Computed values

Formula, Space group, expt., Theory, Result
SnLi7, R-3m, -, DFT-PBE, E_coh per atom 2.02 eV/atom; density of states at the Fermi level 0.40 per eV per atom
V3Ni20B6, Fm-3m, -, DFT (r2SCAN), density 8.31 g cm⁻³; energy relative to competing phases -13 meV per atom; E_coh per atom 5.28 eV/atom; density of states at the Fermi level 0.72 per eV per atom
PNH3Cl3, Pmn21, -, r2SCAN+D4, density 1.77 g cm⁻³; energy relative to competing phases 128 meV per atom
BeNaRbF4, P3, -, DFT (r2SCAN), optical dielectric constant calculated with r2SCAN 1.91
TaFeBa2O6, P4/mmm, -, r2SCAN+U, net magnetic moment μ 0.00 μB per atom
N4H4Cl4, P-1, -, r2SCAN+rVV10, cell volume per atom 13.9 Å^3/atom
YZrI6, P-62m, -, r2SCAN+rVV10, formation energy from the elements -1.35 eV/atom
Sc2Cu2Ba3O5Se2, I4/mmm, -, r2SCAN+rVV10, net magnetic moment μ 0.00 μB per atom
HgTl2O2, C2/m, -, r2SCAN+rVV10, density 9.96 g cm⁻³; energy relative to competing phases -4 meV per atom; E_coh per atom 2.87 eV/atom
VNaCl3, Pnma, -, r2SCAN+rVV10, "largest atomic magnetic moment 2.46 Bohr magnetons; magnetization 0.00 T; lowest energy among non-FM spin configurations, referenced to FM -1.8 meV per magnetic atom"
Nb4Se, P4_2/m, -, r2SCAN+rVV10, net magnetic moment μ 0.00 μB per atom
rock-salt YAs, -, volume = 24.21 Å³/atom (diffraction), hybrid DFT (HSE06), cell volume per atom 24.6 Å^3/atom
MnHg3S2F6, P-3m1, -, r2SCAN+rVV10 fit to orders, magnon bandwidth from energy mapping 1 meV; Curie–Weiss temperature ΘCW from exchange parameters fitted to magnetic orderings -1 K; spin-wave velocity (total-energy mapping) 0.3 km s⁻¹
Mo3InSe3, P6_3/m, -, DFT (r2SCAN), cell volume per atom 22.8 Å^3/atom
Au2BaS2, I4_1/amd, band gap = 2.49 eV, DFT-PBE, calculated Eg^dir 1.68 eV
rhombohedral NbNaO3, R3c, NbNaO3 (Pbcm): density = 4.57 g/cm³ (theoretical (X-ray) density), DFT (r2SCAN), density 4.55 g cm⁻³; energy relative to competing phases -51 meV per atom; E_coh per atom 5.95 eV/atom
As3SeS5I, P-1, -, r2SCAN+D4, net magnetic moment μ 0.00 μB per atom
Al16Ba5S29, P1, -, HSEsol, formation energy from the elements -1.51 eV/atom
K3BP2, C2/c, -, a fit to the RPA's screening (on r2SCAN's bands), range-separation parameter μ 1.14 Å⁻¹
SnNiCe, Pnma, -, DFT (r2SCAN), formation energy from the elements -0.62 eV/atom
BeOs2Ta, Fm-3m, -, DFT-PBE, cell volume per atom 14.1 Å^3/atom
FeSrIO6, P312, -, DFT (r2SCAN), "largest atomic magnetic moment 3.93 Bohr magnetons; magnetization 0.00 T; lowest energy among non-FM spin configurations, referenced to FM -8 meV per magnetic atom"
ZnNi16Co6Y6, Fm-3m, -, DFT (r2SCAN), cell volume per atom 14.1 Å^3/atom
Bi2Ba3K3Sb, Imm2, -, DFT (r2SCAN), formation energy from the elements -0.92 eV/atom